Calculated properties

formula  symmetry  case  method  remark  result  measured
MgPb2S2Se  Imm2  -3% biaxial strain in the (001) plane  PBEsol  -  calculated bandgap energy 0.2 eV  -
Al₃As₂In₂P₃  R3m, no. 160  +1.6% biaxial strain in the (0001) plane  SCAN  -  calculated bandgap energy 1.8 eV  -
hexagonal molybdenum phosphide  -  -2% biaxial strain in the (10-10) plane  PBE  -  DOS within ~0.2 eV of EF 0.412 states/eV per atom; avg. Fermi velocity vF 5.959 10⁵ m/s; elastic strain energy 17.38 meV per atom; average of the two in-plane principal stresses (tension taken as positive) -9.511 GPa  -
CrMoN2  P-3m1  -  PET-OMat-S (machine-learned potential)  -  c44 246.6 GPa  -
Mg2Zn3O5  Cm  -  rigid-ion Morse (force field)  -  bulk modulus K 139 GPa  -
Fe₂MnNi  P2/m, no. 10  on the lattice of Fe2PtNi  PBE  -  DOS within ~0.2 eV of EF 1.144 states/eV per atom; avg. Fermi velocity vF 2.138 10⁵ m/s; spin polarisation near the Fermi level -53.55 %; largest atomic spin magnetic moment 3.242 μB; polarization-averaged intraband plasma energy 4.695 eV; direction-averaged ρλ 9.930 10⁻¹⁶ Ω m²  -
BaHfO₆SrTi  P4/nmm, no. 129  -  r2SCAN  -  calculated bandgap energy 2.2 eV  -
CrTaO₄ (chromium tantalate)  I4₁md, no. 109  -  vdW-DF-C09  -  largest atomic spin magnetic moment 2.662 μB  -
ilmenite-type manganese metagermanate  -  at 15 GPa  r2SCAN  -  hole effective mass (harmonic mean over directions) 2.600 m_e; largest atomic spin magnetic moment 4.474 μB  MnGeO3 (R-3) at ambient pressure: ordered moment = 4.6 μB (for Mn, 4.2 K, time-of-flight neutron powder diffraction)
MnB₄ (manganese tetraboride)  Pnnm, no. 58  spins alternating (110) planes  PBE  -  calculated bandgap energy 0.0 eV  -
Si₆Sn  R3m, no. 160  on the lattice of GeSi6  PBE  -  mean nearest-neighbor separation 2.351 Å; average nearest-neighbor distance at the 4-coordinate Sn site 2.491 Å  -
Zn2HfSnO6  R3  +3% shear strain between [0001] and [11-20]  SevenNet-l3i5 (machine-learned potential)  -  elastic strain energy 2.189 meV per atom; shear stress σs 1.981 GPa  -
SSe₆TeW₄  Cm, no. 8  -2.25% biaxial strain in the (100) plane  r2SCAN+D3(BJ)  -  distance from W to its farthest first-shell neighbor 2.696 Å; (100) out-of-plane strain 1.033 %  -
FeCoPtNi  Pmmm  -  PBEsol  doubtful  avg. Fermi velocity vF 3.659 10⁵ m/s  -
GaInO₃  R32, no. 155  -1% biaxial strain in the (0001) plane  PBEsol  -  (0001) out-of-plane strain 0.960 %  -
K2AuFeH6  P4/mmm  -  AM05  -  DOS within ~0.2 eV of EF 0.531 states/eV per atom; spin polarisation near the Fermi level -80.63 %; largest atomic spin magnetic moment 1.915 μB  -
ZrPd5  F-43m  -  EAM (force field)  -  bulk modulus K 185 GPa  -
AgBiCoO₄  R3̄, no. 148  -  r2SCAN  -  largest atomic spin magnetic moment 2.690 μB  -
SnTh₂  I4/mcm, no. 140  -  r2SCAN  -  V/N 31 Å^3/atom  -
B₂GaN₂Sb  Cm, no. 8  -  PBEsol  -  V/N 15 Å^3/atom  -
Ba₂O₆TiZr  P4mm, no. 99  started as P4mm  GW (G0W0 from PBE)  -  calculated bandgap energy 3.9 eV  Ba2O6TiZr (alloy, Pm-3m): band gap = 3.3 eV (diffuse reflectance)
C₂HfTa  P4/mmm, no. 123  -  MACE-MPA-0 (machine-learned potential)  -  c44 211.6 GPa; Poisson's ratio from the Hill-averaged bulk and shear moduli 0.216; polycrystalline longitudinal sound velocity 6.862 km/s; S-wave velocity of the polycrystalline material 4.132 km/s; Debye characteristic temperature from elastic data 597.7 K  -
Cl₆NbTi  Fm3̄m, no. 225  at 4 GPa  AM05  -  DOS within ~0.2 eV of EF 0.560 states/eV per atom  -
RhRu₁₁  Pmm2, no. 25  -  WC  -  calculated bandgap energy 0.0 eV  -
ZrS2  P21/c  +1.6% biaxial strain in the (010) plane  PBEsol  -  lattice parameter a 6.130 Å; unit-cell parameter b 6.260 Å; unit-cell edge length c 6.394 Å; density 4.260 g/cm³; mean nearest-neighbor separation 2.513 Å; minimum distance from S to its nearest neighbors 2.456 Å  unstrained ZrS2 (hexagonal, P-3m1): density = 3.87 g/cm³
CSiSnV  P3m1, no. 156  -  PBE  -  enthalpy of formation 0.7 eV atom⁻¹  -
W3MoO12  Pmm2  +2.25% biaxial strain in the (001) plane  PBE  -  distance from W to its farthest first-shell neighbor 1.946 Å; (001) out-of-plane strain -1.993 %  -
CsF₃Tl  Pm3̄m, no. 221  -  SevenNet-0 (machine-learned potential)  -  bulk modulus K 39 GPa  -
Ga  I-43d  +3% uniaxial strain along [110], other dimensions held  PBE  -  DOS within ~0.2 eV of EF 0.452 states/eV per atom; σ (uniaxial, tension positive) 2.001 GPa  -
B₂C₅Ho₅Mn₂  Cmmm, no. 65  -  PBE  -  lattice parameter a 7.808 Å; unit-cell parameter b 14.67 Å; unit-cell edge length c 3.434 Å  -
AlLaO₆SnTi  F4̄3m, no. 216  -  SCAN  -  CBM effective mass 1.51 m_e  -
PdNi6Al  P4/mmm  +1.6% biaxial strain in the (001) plane  PBEsol  -  DOS within ~0.2 eV of EF 1.297 states/eV per atom; spin polarisation near the Fermi level -59.12 %; largest atomic spin magnetic moment 0.526 μB; elastic strain energy 3.447 meV per atom; average of the two in-plane principal stresses (tension taken as positive) 3.268 GPa  -